formula	space group	case	theory	mean atomic volume [Å3/atom]	expt.
orthorhombic ordered Mg₀.₅Zn₀.₅O	Pmn2₁	(001) in-plane biaxial strain of +1.6%	MACE-MPA-0 (machine-learned potential)	12.9	-
antiperovskite Sr₃NSb	Pm3̄m	-	SevenNet-l3i5 (machine-learned potential)	28.5	-
AgTaCu2	P-6m2	-	EAM (force field)	14.9	-
trigonal Pt₃Mg₂Cu	P3̄m1	-	r2SCAN meta-GGA	15.1	-
As3P	P-1	-	r2SCAN+D3(BJ)	22.5	-
orthorhombic ZnSc₂In	Cmcm	-	DFT (PBEsol)	19.9	-
tetragonal MoSn₂	I4/mcm	-	OFR2	20.4	-
La4Cu3Ge	Pmm2	+2.4% biaxial strain in the (001) plane	HSE06 hybrid DFT	26.4	-
Gd2In	P63/mmc	-	DFT (PBEsol)	27.6	volume = 28.57 Å³/atom (diffraction)
tetragonal Zr₈CuAgGa₂	P422	-	r2SCAN meta-GGA	20.2	-
orthorhombic Al₂BiSbO₈	Immm	-	SevenNet-l3i5 (machine-learned potential)	11.1	-
Ge3Sb4	Fd-3m	-	r2SCAN+SOC	28.6	-
tetragonal Mg₂AlSn	I4/mmm	-	DFT-LDA	20.5	-
cubic VCr₂	Fd3̄m	-	DFT (PBEsol)	12.1	-
monoclinic ordered Hf₀.₅Ti₀.₅Se₂	P2/m	-	optB88-vdW	23.8	-
rhombohedral BaSrPtGa	R3m	at 2 gigapascals	r2SCAN meta-GGA	33.4	-
tetragonal SrPbN₂	I4̄2d	-	DFT (PBEsol)	18.0	-
Rh4Bi4SeS3	R3	-	HSE06 hybrid DFT	19.7	-
rhombohedral Au₃AgZn₄	R3̄m	-	r2SCAN+SOC	15.5	-
ZnSe	Fm-3m	-	DFT (PBEsol)	18.2	ZnSe (F-43m): volume = 22.55 Å³/atom (diffraction)
BaCu2GeSe4	I222	-1.5% biaxial strain in the (001) plane	PBE0	25.9	-
rock-salt PbS	-	(111) in-plane biaxial strain of -2%	WC	25.5	unstrained PbS (Fm-3m): volume = 25.98 Å³/atom (200 K, diffraction)
orthorhombic HfSn₂	Cmcm	(001) in-plane biaxial strain of -1.5%	optPBE-vdW	23.1	-
orthorhombic ZrVW	Imma	-	DFT (PBEsol)	17.0	-